Computed values

crystal, space group, system, measured, method, remark, result
Cs2SnGeBr6, P4/m, +2.4% biaxial strain in the (100) plane, "unstrained Cs2SnGeBr6 (alloy, Pm-3m): band gap = 1.9 eV (diffuse reflectance)", DFT-PBE, -, calculated E_g 0.4 eV
Ta3W2Pt5, P4/mmm, -, -, DFT-PBEsol, doubtful, electronic DOS in a window of about ±0.2 eV centered on the Fermi energy 0.708 states/eV per atom
CuAsBr4, C2/m, at 1.5 GPa, -, PBE+D3(BJ), -, a-axis lattice constant 12.06 angstrom; cell length b 3.724 angstrom; c 6.570 angstrom; ρ 5.213 g/cc; mean NN distance 2.625 angstrom; distance from bromine to the closest atom in its first coordination shell 2.592 angstrom
Co4AgCu3, I4/mmm, -, -, EAM (force field), -, G_Hill 45.08 GPa; E_VRH 121.3 GPa; elastic tensor component C11 161.9 GPa; elastic tensor component C12 121.0 GPa; elastic tensor component C13 113.9 GPa; elastic tensor component C33 154.2 GPa
awaruite (Ni3Fe), -, (001)-plane biaxial strain: -4.5%, -, MEAM (force field), -, strain energy 47.24 meV atom⁻¹; ⟨σ_∥⟩ (tension positive) -15.91 GPa
Hf3TiVN5, "Imm2, orthorhombic", -, -, PET-MAD-S 1.6 (machine-learned potential), -, enthalpy of formation -1.8 eV atom⁻¹
copper(II) pyroarsenate (Cu2As2O7), "C2, monoclinic", (100)-plane biaxial strain: +1%, -, DFT-PBE, not the ground state, longest As bond length in the first coordination shell 1.768 angstrom; ε_⊥ (normal to the (100) plane) -0.562 %
Pd5NiSi3, Amm2, -, -, DFT (LDA), -, electronic DOS in a window of about ±0.2 eV centered on the Fermi energy 0.223 states/eV per atom
CsCl-type lead(II) telluride, -, -, -, PET-MAD-S 1.6 (machine-learned potential), -, energy difference ΔE vs. the rock salt (B1) structure 275.4 meV atom⁻¹
MoTiN2, "P4/mmm, tetragonal", -, -, DFT-PBEsol, -, Fermi velocity averaged over the Fermi surface 5.577 10⁵ m/s
KBaI3, "R-3, rhombohedral", -, -, PBEsol+D3, doubtful: it includes the strain energy of another functional's geometry, ΔE (vs. P4/mbm phase) -53.73 meV atom⁻¹
wurtzite magnesium telluride, -, (0001)-plane biaxial strain: -1.2%, -, DFT (LDA), -, strain energy 1.915 meV atom⁻¹; ⟨σ_∥⟩ (tension positive) -0.783 GPa
NaLa2FeO6, "R-3, rhombohedral", "ε_biax = +2% in the (11-20) plane, all other strains zero", -, DFT-PBEsol, -, magnetization M 0.3 μ_B/atom
Cd3ZnS2Se2, "Pm, monoclinic", (001)-plane biaxial strain: -1.2%, -, DFT-PBEsol, -, m_h* (harmonic average over directions) 0.216 mₑ; strain energy 2.576 meV atom⁻¹; ⟨σ_∥⟩ (tension positive) -1.227 GPa
Ti3C2Si, P63/mmc, -, volume = 12.06 Å³/atom (diffraction), DFT (r2SCAN), -, mean atomic volume 12 Å^3/atom
ordered Hf0.4Zr0.6S2, "I4/mmm, tetragonal", -, -, DFT-PBEsol, -, mean atomic volume 20 Å^3/atom
MgZnAsI, "P3m1, trigonal", -, -, r2SCANh, -, calculated E_g 1.4 eV
zinc-blende GaAs, F-43m, -, -, PW91, -, relative energy vs. the wurtzite polymorph -13.03 meV atom⁻¹
ε-indium(II) selenide, -, -, -, PET-OMAD-S+D3(BJ) (machine-learned potential), -, mean atomic volume 27 Å^3/atom
Mo3InTe3, "P63/m, hexagonal", -, -, DFT-PBE, doubtful: it includes the strain energy of another functional's geometry, enthalpy of formation -0.2 eV atom⁻¹
ordered Si0.5Ge0.5, "P-6m2, hexagonal", (10-10)-plane biaxial strain: +0.8%, "Si0.5Ge0.5 (diamond-type random alloy, Fd-3m): highest zone-centre phonon = 490 cm⁻¹ (film, 300 K, Raman scattering)", Tersoff (force field), without LO-TO splitting, highest optical phonon frequency at Γ 503 cm⁻¹
Hf3ZrSe3STe4, Cm, "+1.6% uniaxial strain along [010], other dimensions held", -, PBE+D3(BJ), -, calculated E_g 0.0 eV
Sc6FeTe2, "P-62m, hexagonal", -, -, MACE-MPA-0 (machine-learned potential), -, enthalpy of formation -0.6 eV atom⁻¹
Na2Bi2Te3Se, "Imm2, orthorhombic", -, -, DFT-PBE, -, ρ 6.023 g/cc; mean NN distance 3.073 angstrom; a-axis lattice constant 6.221 angstrom; cell length b 6.290 angstrom; c 13.04 angstrom; average nearest-neighbor distance at the 6-coordinate Te site 3.204 angstrom